Cd2SSe (Cm) was studied in GGA-PBE, where its E$_{f}$ equals -0.62 eV atom⁻¹.
La$_{2}$FeAlO$_{6}$ (R$\bar{3}$, rhombohedral) was studied in SevenNet-l3i5 (machine-learned potential) (remark: without LO-TO splitting), where its maximum zone-center phonon frequency (no LO-TO splitting) equals 674 cm-1.
Within LDA, SnSi$_{2}$ (I4/mmm, tetragonal) is found to have an E$_{f}$ of 0.32 eV atom⁻¹.
Within BLYP, Sn$_{2}$GeSeTe$_{2}$ (P$\bar{3}$m1, trigonal) is found to have a lowest ω$_{opt}$(Γ) (< 0 if imaginary) of -80.36 cm-1.
MgAl$_{2}$SiO$_{6}$ (P$\bar{3}$m1, trigonal) (-3% biaxial strain in the (0001) plane) was studied in PBE+D3(BJ), where its volume equals 9.7 Å³/atom.
Within GGA-PBEsol, Ga4Al3As7 (R3m) (R3m order with 29% unlike pairs) is found to have an energy relative to the R3m ordering with 14% unlike pairs of 0.906 meV atom⁻¹.
double perovskite Cs$_{2}$AgInF$_{6}$ was studied in PET-OMAD-S (machine-learned potential), where its volume equals 18.3 Å³/atom.
MgPb$_{4}$S$_{3}$Se$_{2}$ (Cm, monoclinic) was studied in PET-OMAD-S (machine-learned potential), where its bulk modulus B$_{0}$ equals 48 GPa.
Within PET-OMat-S (machine-learned potential), BiNbTe4 (P-6m2) (remark: doubtful: it includes the strain energy of another functional's geometry) is found to have an E$_{f}$ of -0.11 eV atom⁻¹.
Within GGA-PBEsol, CoPtPd$_{2}$Si$_{4}$ (Pm, monoclinic) (+1% uniaxial strain along [010]) is found to have a mean density of states in a window of roughly ±0.2 eV centred on E$_{F}$ of 0.247 states/eV per atom, an E$_{strain}$ of 0.368 meV atom⁻¹ and an applied uniaxial stress (σ > 0 for tension) of 0.843 GPa.
Ga$_{2}$Al$_{3}$BAs$_{6}$ (P3m1, trigonal) (+1.5% shear strain between [11-20] and [1-100]) was studied in LDA, where its computed VBM–CBM gap equals 0.00 eV.
α-Ti (P63/mmc) (+2.25% uniaxial strain along [0001]) was studied in EAM (force field), where its volume equals 17.8 Å³/atom. When unstrained Ti (P63/mmc) is measured, the volume is 17.66 Å³/atom (diffraction).
SrCaAl2O6 (P4/mmm) (on the lattice of SrCaFe2O6) was studied in PBEsol+U, where its mean density of states in a window of roughly ±0.2 eV centred on E$_{F}$ equals 0.642 states/eV per atom.
Al$_{5}$N$_{2}$Sb$_{2}$As (C2, monoclinic) was studied in PET-MAD-S 1.6 (machine-learned potential), where its bulk modulus B$_{0}$ equals 89 GPa.
Within GGA-PBEsol, InCu$_{7}$O$_{4}$ (C2/m, monoclinic) (+2.25% biaxial strain in the (001) plane) is found to have a volume of 14.0 Å³/atom.
Within GGA-PBEsol, Re$_{3}$Fe$_{3}$Ni$_{2}$ (Amm2, orthorhombic) is found to have a mass density of 14.61 g/cc, an average distance from each atom to its closest neighbor of 2.507 Å, a lattice parameter a of 4.147 Å, a lattice constant b of 5.212 Å, a lattice parameter c of 8.871 Å and a mean distance d$_{avg}$ of the 12 nearest atoms from the Ni site of 2.573 Å.
Within SevenNet-0 (machine-learned potential), ZrMoCN (R3m, rhombohedral) is found to have an E$_{f}$ of -0.78 eV atom⁻¹.
Within LDA, Zr$_{3}$Ag$_{4}$Ge$_{2}$ (P$\bar{6}$2m, hexagonal) (-2% biaxial strain in the (0001) plane) is found to have a volume of 17.4 Å³/atom.
Within PET-OMat-S (machine-learned potential), Cu$_{5}$S$_{3}$Se$_{2}$ (R3m, rhombohedral) is found to have an arithmetic mean of the Voigt and Reuss shear moduli of 12.43 GPa, a Hill-averaged Young's modulus of 35.43 GPa, an elastic stiffness coefficient c$_{11}$ of 92.37 GPa, an elastic stiffness coefficient c$_{12}$ of 73.02 GPa, an elastic stiffness coefficient c$_{13}$ of 65.79 GPa and an elastic stiffness coefficient c$_{33}$ of 118.4 GPa.
Ta (Fm$\bar{3}$m, cubic) was studied in TPSS (remark: doubtful: it includes the strain energy of another functional's geometry), where its energy relative to the body-centred cubic (bcc) structure equals 248.1 meV atom⁻¹.
Within r²SCAN, Sr$_{2}$H$_{3}$I (P$\bar{3}$m1, trigonal) (+2% uniaxial strain along [1-100], other dimensions held) is found to have a hole conductivity effective mass (directional harmonic mean) of 0.380 m_e.
Within SevenNet-0 (machine-learned potential), WMoO6 (Pmm2) (-4.5% biaxial strain in the (001) plane) is found to have a volume of 15.0 Å³/atom.
Within LDA, HfZr$_{2}$TiSe$_{8}$ (R3m, rhombohedral) (remark: doubtful: it includes the strain energy of another functional's geometry) is found to have an E$_{f}$ of -1.04 eV atom⁻¹.
Within WC, Ba$_{2}$ZrTiO$_{6}$ (Fm$\bar{3}$m, cubic) is found to have a conduction-band effective mass of 0.58 m_e.
Within GGA-PBE, Si$_{4}$GeSn$_{3}$ (R3m, rhombohedral) (+1.6% biaxial strain in the (0001) plane) is found to have a mean density of states in a window of roughly ±0.2 eV centred on E$_{F}$ of 0.154 states/eV per atom, an E$_{strain}$ of 4.341 meV atom⁻¹ and an average in-plane stress (tensile positive) of 1.641 GPa.
ZrSiC$_{2}$ (P3m1, trigonal) (-1.6% biaxial strain in the (0001) plane) was studied in r²SCAN (remark: without LO-TO splitting), where its maximum zone-center phonon frequency (no LO-TO splitting) equals 850 cm-1.
PbB$_{2}$SnO$_{6}$ (R$\bar{3}$, rhombohedral) was studied in SevenNet-0 (machine-learned potential) (remark: without LO-TO splitting), where its maximum zone-center phonon frequency (no LO-TO splitting) equals 1145 cm-1.
Within GGA-PBE, EuZnSe$_{2}$ (R$\bar{3}$m, rhombohedral) is found to have a volume of 24.2 Å³/atom.
SnSi$_{3}$Ge$_{4}$ (P$\bar{4}$3m, cubic) (+2% biaxial strain in the (001) plane, other dimensions held) was studied in GGA-PBEsol, where its average distance from each atom to its closest neighbor equals 2.473 Å, its distance from germanium to the closest atom in its first coordination shell equals 2.454 Å and its maximum first-shell Ge–neighbour separation r$_{max}$ equals 2.602 Å.
Ti$_{3}$NbFe$_{2}$B (Fd$\bar{3}$m, cubic) was studied in GGA-PBE, where its highest spin magnetic moment among all atomic sites equals 0.010 Bohr magnetons.
Within HSE06, Ga3AlAs2Sb2 (Cm) is found to have a computed VBM–CBM gap of 1.00 eV.
Within GGA-PBE, Mg$_{3}$SeTe$_{2}$ (P6$_{3}$mc, hexagonal) is found to have an E$_{f}$ of -0.98 eV atom⁻¹.